Simulation summary

r2SCAN run on AlGaLi₂O₄ in R3̄m finished: calculated least direct gap = 5.69 eV
r²SCAN+rVV10 run on Nb₄GaS₉ in P3m1 finished: volume = 25.9 Å³ per atom
r2SCAN run on Ag₃Y₄F₁₈ in I4̄3m (remark: the magnetic order is undecided) finished: net magnetic moment = 0.04 μB per atom
r2SCAN run on Nd₄Si₂O₇Te₂Se (101) in I4₁/amd finished: surface energy = 0.63 J/m²
r²SCAN+rVV10 run on In₄MgON₄ in Cmc2₁ finished: shear modulus = 52 GPa, Young's modulus = 139 GPa
r2SCAN run on Fe₅SiB₂ in I4/mcm finished: calculated band gap = 0.00 eV [expt.: band gap = 0 eV (metallic, no gap)]
derived from HSE06, and from the study of doping limits (r²SCAN+rVV10, against HSE06's band edges) run on spinel ZnY₂Se₄ finished: span between the two doping limits = 1.80 eV
HSE06 run on Ta₇Cu₃O₁₉ in P6₃/m finished: calculated least direct gap = 2.63 eV
r²SCAN+rVV10 run on Al₁₁Rb₃O₁₈ in P2₁/m finished: bulk modulus = 104 GPa
r2SCAN run on Sr3GdB3N6 in R-3m finished: volume = 16.5 Å³ per atom
r²SCAN+D4 run on As₂Se₂S in C2/m finished: shear modulus = 18 GPa, Young's modulus = 44 GPa
r2SCAN run on Mo₂AlLiN₄ (101) in Pnnm finished: surface energy = 2.63 J/m²
r²SCAN+rVV10 run on Cu₂Ag₂Te₃I₂ in P3̄m1 finished: volume = 26.5 Å³ per atom
r²SCAN+rVV10 run on PtMgTe in F4̄3m finished: density = 9.08 g/cm³, cohesive energy = 4.19 eV/atom, states at Fermi level = 0.135 per eV per atom
r2SCAN run on IrB in P-6m2 finished: density = 15.67 g/cm³, energy above competing phases = 44 meV/atom, cohesive energy = 6.84 eV/atom, states at Fermi level = 0.41 per eV per atom
RPBE run on Sn₄AuNi₂ (101̄1) in R3̄m finished: adsorption energy of CH3 by RPBE = 0.83 eV
r²SCAN+rVV10 run on NaAg3Ge4Si3S12 in R3c finished: net magnetic moment = 0.00 μB per atom
r2SCAN run on CrTi₈B₁₈ in P6/mmm (remark: the magnetic order is undecided) finished: largest atomic moment = 1.74 μB, magnetisation = 0.09 T, size of the spin polarisation at Fermi level = 33 %, lead of parallel spins over the best other order = 1 meV per magnetic atom
r2SCAN run on IrRh₅Se₈ in P2 finished: net magnetic moment = 0.00 μB per atom
r2SCAN run on HfSc₂GeSe₆ in C2/m finished: volume = 25.0 Å³ per atom
r²SCAN, without spin-orbit coupling, over all directions run on AgAlO2 in P63/mmc finished: mean electron effective mass = 0.54 electron masses
r2SCAN run on AlRuO4 in I41md finished: volume = 9.8 Å³ per atom
r2SCAN run on NiYF₅ in C2/c finished: formation energy = -3.46 eV per atom
HSE06 run on Ba₂GeSi₇O₁₈ in P1 finished: calculated band gap = 6.24 eV
r2SCAN run on chalcopyrite zinc germanium diphosphide finished: shear modulus = 55 GPa, Young's modulus = 136 GPa
r2SCAN run on Sr₂₀O₃₅As₈ (110) in P1 (remark: may be polar) finished: surface energy = 0.68 J/m²
r2SCAN run on Pt₃IrSi₂ in Pmmm finished: volume = 15.1 Å³ per atom
r2SCAN run on Lu₅Ge₃ in P6₃/mcm finished: density = 9.97 g/cm³, energy above competing phases = -65 meV/atom, cohesive energy = 5.03 eV/atom, states at Fermi level = 0.43 per eV per atom
LDA run on Sc₂CsS₃ in P3̄m1 finished: bulk modulus = 70 GPa
r2SCAN run on SnRu₆Ta₅ (121) in P2/m finished: work function = 4.50 eV
r2SCAN run on PdAg2 in I4/mmm, (103) surface, slab: large finished: adsorption energy of O by r2SCAN = 1.66 eV, adsorption energy of OH by r2SCAN = 0.48 eV, adsorption energy of O less that of OH by r2SCAN = 1.17 eV
r2SCAN run on Ni₇FeN in Pmma finished: density = 8.51 g/cm³, energy above competing phases = 92 meV/atom, cohesive energy = 4.64 eV/atom, states at Fermi level = 0.89 per eV per atom